Calculated properties

As measured, K2ReH9 (P-62m) has a volume of 12.23 Å³/atom (diffraction). According to revTPSS, K2ReH9 (potassium enneahydridorhenate) in P-62m has a volume of 12.1 Å³ per atom.

According to GGA-PBE, thortveitite-type dimanganese diphosphate has an electronic permittivity of 3.44.

At the PBE0 level, CuCd(SeO3)2 in P21/c (remark: in its own antiferromagnetic order) shows a magnetic moment of 0.00 μB per atom.

When In (I4/mmm) is measured, the bulk modulus is 39.3 GPa (298 K). According to AM05, body-centered tetragonal indium metal has a bulk modulus of 44 GPa.

Experiment gives YbCl2 (Pbca) a = 6.7, b = 13.18, c = 6.96 Å (diffraction, on the paper's own axes). At the r²SCAN level, YbCl2 (ytterbium dichloride) in Pbca shows a lattice constant a of 6.631 Å, a lattice constant b of 12.954 Å and a lattice constant c of 6.883 Å.

According to B3LYP, tetragonal bismuth(III) oxychloride (remark: it relaxed far from the starting structure; the highest polar mode's) has a TO phonon at Γ of 503 cm⁻¹.

As measured, Hf2SnC (P63/mmc) has a bulk modulus of 169 GPa (211 MAX phase, hexagonal, powder, 300 K, high-pressure energy-dispersive XRD in DAC). At the rVV10 level, hafnium tin carbide MAX phase shows a bulk modulus of 137 GPa.

At the HSEsol level, Li2Pt3B in P4332 shows a formation energy of -0.63 eV per atom.

Experimentally, Cr3Si (Pm-3n) has a formation enthalpy of -138.1 kJ/mol (A15). At the vdW-DF2 level, Cr3Si (trichromium silicide) in Pm-3n shows a formation energy of -0.14 eV per atom.

According to BLYP, orthorhombic beryllium silicon nitride in Pna21 has an elastic constant C33 of 493 GPa, an elastic constant C44 of 158 GPa and an elastic constant C66 of 184 GPa.

In the lab, ErPO4 (I41/amd) shows a formation enthalpy of -1985 kJ/mol (powder, 298 K, oxide-melt drop solution calorimetry). At the revPBE level, ErPO4 (erbium(III) phosphate) in I41/amd shows a formation energy of -2.86 eV per atom.

According to r2SCAN+D4, orthorhombic chromium monoarsenide has a formation energy of -0.46 eV per atom.